DFT results

At the r2SCAN meta-GGA level, CoPdSi4 [R-3m] (-3% uniaxial deformation along [0001]) shows a V/N of 14.0 Å3/atom.
At the PBE+U level, CoO8Pb2V2 [P21/m] shows a magnetization M of 0.00 Bohr magnetons per atom.
According to DFT (PBEsol), NbSi2Zr [Pmmm] has a V/N of 16.4 Å3/atom.
According to PET-MAD-S 1.6 (machine-learned potential), Co4Hf4Si7 [I4/mmm] ((001)-plane biaxial strain: -3%) has a V/N of 13.0 Å3/atom.
At the DFT (PBEsol) level, HfS8Zr3 [P-43m] shows a V/N of 19.9 Å3/atom.
At the DFT (PBEsol) level, Cu [Fm-3m] shows an elastic constant C44 of 91.67 GPa. In experiments on Cu (Fm-3m), the C44 is 75 GPa (from elastic measurements).
According to r2SCAN+rVV10, CdI2-type I2Mg ((0001)-plane biaxial strain: -0.8%) has a strain-induced change in total energy of 0.907 meV/atom and a mean in-plane stress σ∥ (positive = tensile) of -0.516 GPa.
According to MACE-MPA-0+D3(BJ) (machine-learned potential), GeO3Pb [R32] has an incompressibility of 134 GPa. In experiments on GeO3Pb (Pm-3m), the bulk modulus is 196 GPa (powder, Birch-Murnaghan fit to diamond-anvil-cell P-V data).
According to PET-OMAD-S (machine-learned potential), RhTe [P63mc] has a V/N of 23.4 Å3/atom. In experiments on RhTe (P63/mmc), the volume is 19.51 Å³/atom (diffraction).
At the WC level, LiSbSe2 [R-3m] shows a formation energy per atom of -0.70 eV atom⁻¹.
At the DFT-LDA level, TiMoCo4 [F-43m] (+1.5% uniaxial strain along [111], other dimensions held) shows a density of states within about 0.2 eV of the Fermi energy of 1.774 states/eV per atom.
According to optB86b-vdW, N4Nb2TaTi [P4/mmm] has a density of states within about 0.2 eV of the Fermi energy of 0.477 states/eV per atom.
At the HSE06 hybrid DFT level, GeMnO3 [R-3] shows a largest on-site spin moment of 2.964 μB. Measurements on GeMnO3 (orthorhombic, Pbca) find an ordered moment of 4.27 μB (for Mn, 1.1 K, Mn II site).
At the optB88-vdW level, TiMoN2 [Cc] (-0.75% biaxial strain in the (100) plane) shows a density of states within about 0.4 eV of the Fermi energy of 0.417 states/eV per atom.
According to EAM (force field), TaAg3 [Pm-3m] (-1.5% uniaxial strain along [111]) has a V/N of 17.0 Å3/atom.
At the WC level, cristobalite-type BAsO4 [I-4] shows a formation energy per atom of -1.70 eV atom⁻¹.
According to DFT (PBEsol), TlScS2 [P63/mmc] (+1% biaxial strain in the (0001) plane) has a strain along the (0001) plane normal of -0.623 %.
At the PBE+D3(BJ) level, Cd3SSe2 [R3] ((0001)-plane biaxial strain: +1%) shows an electron effective mass m* of 0.08 m0.
According to HSE06 hybrid DFT, CaGaLi3Te4 [P-43m] has a calculated smallest valence-to-conduction band gap at the same k-point of 1.441 eV.
According to DFT-LDA, CaO6PbTi2 [P4mm] (+2.4% uniaxial deformation along [110]) has a strain-induced change in total energy of 5.085 meV/atom and a uniaxial stress (+ tensile, − compressive) of 5.901 GPa.
At the MACE-MPA-0 (machine-learned potential) level, BaO6SrTiZr [Pmm2] shows a V/N of 14.1 Å3/atom.
According to DFT (PBEsol), GaTi [P4/mmm] (same cell size and shape as MnGa) has a lowest zone-center optical phonon frequency (negative if imaginary) of 276.6 cm^-1.
According to SevenNet-l3i5+D3(BJ) (machine-learned potential), CO5Sb2 [Imm2] has a formation energy per atom of -1.20 eV atom⁻¹.
According to DFT (PBE), NaTl [Fd-3m] (+2% biaxial strain in the (110) plane) has a V/N of 29.1 Å3/atom. In the lab, unstrained NaTl (Fd-3m) shows a volume of 25.97 Å³/atom (diffraction).